First-principles data

cubic Cr4SnS8 in F-43m, cubic, (001) facet, thickness t = 10.0 Å by TM -> N(E) within ~0.2 eV of EF 0.235 states/eV per atom, near-EF spin polarization 86.71 %, maximum spin magnetic moment on a single atom 2.958 Bohr magnetons
RbAu2PSe4 in I222, (010) surface, 16.0 Å film by HISS -> VBM depth below vacuum 6.1 eV
trigonal Sn3Bi12S19Cl2 in P31m, trigonal, dopants far apart by r²SCAN+rVV10 -> lattice constant a 7.075 Å, unit-cell parameter c 21.87 Å, minimum Cl–Cl separation 5.928 Å
monoclinic MnCoPt2Ni2 in P2/m, monoclinic, (110) facet, thickness t = 13.7 Å by PBEsol -> γ_surf 2.3 J/m2
tetragonal Fe3Ni4Ga in I4/mmm, tetragonal, neutral gallium vacancy (V_{Ga}), relative to the pure elements, supercell of 32 atoms by PET-OMat-S (machine-learned potential) -> formation enthalpy 2.1 eV
orthorhombic Ti2VGe6 in C222, orthorhombic, (001) facet, thickness t = 13.4 Å by r2SCAN -> γ_surf 1.6 J/m2
trigonal Au5Ag6In3 in P3m1, trigonal by PBEsol -> N(E) within ~0.4 eV of EF 0.290 states/eV per atom, G_Hill 28.93 GPa, Hill-averaged Young's modulus 79.98 GPa, C11 145.2 GPa, C12 98.00 GPa, C13 92.23 GPa
rhombohedral La2ZnCrO6 in R-3, rhombohedral, aluminum atom occupying a zinc lattice site (Al_{Zn}), site fraction 1/4 by r²SCAN0 -> calculated energy separation between the highest filled and lowest empty states 2.670 eV, net spin magnetisation per cell 9 Bohr magnetons, maximum spin magnetic moment on a single atom 2.558 Bohr magnetons
orthorhombic Co4ZrNbGe4 in Cmmm, orthorhombic by PBEsol -> N(E) within ~0.4 eV of EF 0.716 states/eV per atom, G_Hill 85.17 GPa, Hill-averaged Young's modulus 222.0 GPa, max. Γ phonon freq. (computed cell) 365.9 1/cm, formation energy referenced to the I4/mmm phases of Co2ZrGe2 and Co2NbGe2 0.537 meV per atom, Voigt-Reuss-Hill Poisson ratio ν_VRH 0.303
AgCl in R3m by HSE06 -> calculated largest Eg near the Fermi energy 2.765 eV, calculated energy separation between the highest filled and lowest empty states 2.765 eV [observed: AgCl (Fm-3m): band gap = 3.27 eV (indirect)]
BaNb2O6 in Pbam, Ge substituting for O (site 3 of 3), 8.33% Ge by LDA -> calculated largest Eg near the Fermi energy 0.844 eV, calculated energy separation between the highest filled and lowest empty states 0.000 eV [observed: undoped BaNb2O6 (C2221): band gap = 3.84 eV (powder, diffuse reflectance)]
tetragonal Y4ScSb5 in I4/m, tetragonal, (100) facet, thickness t = 9.6 Å by PBEsol -> γ_surf 0.9 J/m2
monoclinic CsAuSe3 in C2/c, monoclinic, (001) facet, thickness t = 3.5 Å by r2SCAN -> electron affinity 3.0 eV
tetragonal YHf5In8 in P4/mbm, tetragonal, dopants far apart by PBEsol (remark: doubtful: the result may have an error that comes from the set-up or the analysis) -> energy of the pair relative to the two isolated defects 0.007 eV
tetragonal Au2SiTe4 in I-42m, tetragonal by r2SCAN -> formation enthalpy 0.0 eV/atom
delafossite AgInO2 in R-3m, Nb substituting for Ag, 1 in 7 by HSE06 (remark: doubtful: the moment doesn't fit the electron count, so bands are partly filled on this k-mesh) -> calculated largest Eg near the Fermi energy 0.908 eV, calculated energy separation between the highest filled and lowest empty states 0.000 eV, net spin magnetisation per cell 2.252 Bohr magnetons, maximum spin magnetic moment on a single atom 1.485 Bohr magnetons [observed: undoped AgInO2 (3-layer polytype, R-3m): band gap = 2.05 eV (powder, diffuse reflectance)]
LaAuO in P4/nmm by PBEsol (remark: doubtful: the gap is so narrow that the bands may be inverted) -> effective mass of electrons 0.24 mₑ
cubic RuCuAl2 in Fm-3m, cubic, (110) facet, thickness t = 4.2 Å by HSE06 -> electron work function 4.5 eV
monoclinic CeCoC2 in Cc, monoclinic, (010) facet, thickness t = 7.8 Å by PBEsol -> electron work function 3.1 eV
monoclinic Ga8Al4AsPSb10 in Cm, monoclinic by PET-OMAD-S (machine-learned potential) -> formation enthalpy -0.1 eV/atom
trigonal Cs2KI3 in P-3m1, trigonal by PET-OMat-S (machine-learned potential) -> formation enthalpy -1.6 eV/atom
tetragonal Sc5Ag4Cd in P4/mmm, tetragonal by vdW-DF2 -> volume per atom 22 Å3/atom
LiGeBiTe3 in P3m1, (11-20) surface, 4.3 Å film by vdW-DF3-opt2 (remark: doubtful: it includes the strain energy of another functional's geometry) -> γ_surf 0.3 J/m2
2H delafossite copper gallium oxide by PBEsol+D3(BJ) -> calculated largest Eg near the Fermi energy 0.938 eV, calculated energy separation between the highest filled and lowest empty states 0.938 eV [observed: CuGaO2 (delafossite): optical gap = 3.6 eV (direct absorption edge)]
HfPo in P63/mmc by HSE06 (remark: doubtful) -> mean magnitude of the group velocity on the Fermi surface 4.459 10⁵ m/s
PtTe2 in Pnma by PBEsol -> lattice constant a 13.91 Å, b lattice parameter 4.058 Å, unit-cell parameter c 5.219 Å, crystal density 10.15 g/cm3, mean distance to the closest neighbouring atom 2.683 Å, Te–neighbour distance averaged over the 3 closest atoms 2.704 Å [observed: PtTe2 (CdI2 type, P-3m1): density = 9.8 g/cm³ (single crystal, slightly Pt-deficient, trace S, hydrostatic weighing)]
tetragonal GdCu2Si2 in I4/mmm, tetragonal, (100) facet, thickness t = 4.0 Å by PBEsol+SOC -> γ_surf 1.7 J/m2
monoclinic tin carbide in P2/m, monoclinic by PBEsol (remark: doubtful: it relaxed to a cell whose proportions differ from the given one's by over 8%) -> N(E) within ~0.4 eV of EF 0.077 states/eV per atom
trigonal CoCuIn3 in P3m1, trigonal, aluminum atom occupying an indium lattice site (Al_{In}) (next to 3 Co and 3 Cu), site fraction 1/18 by r²SCAN+rVV10 -> N(E) within ~0.4 eV of EF 0.391 states/eV per atom
tetragonal GaAlSb2 in I-42d, tetragonal, titanium atom occupying an aluminum lattice site (Ti_{Al}), site fraction 1/10 by PET-OMat-S (machine-learned potential) -> substitutional energy 1.0 eV
tetragonal La2AgCu in P4/mmm, tetragonal, (110) facet, thickness t = 13.1 Å by r2SCAN -> electron work function 2.8 eV
AcSCl in F-43m, (110) surface, 7.4 Å film by HISS -> calculated lowest direct bandgap 4.342 eV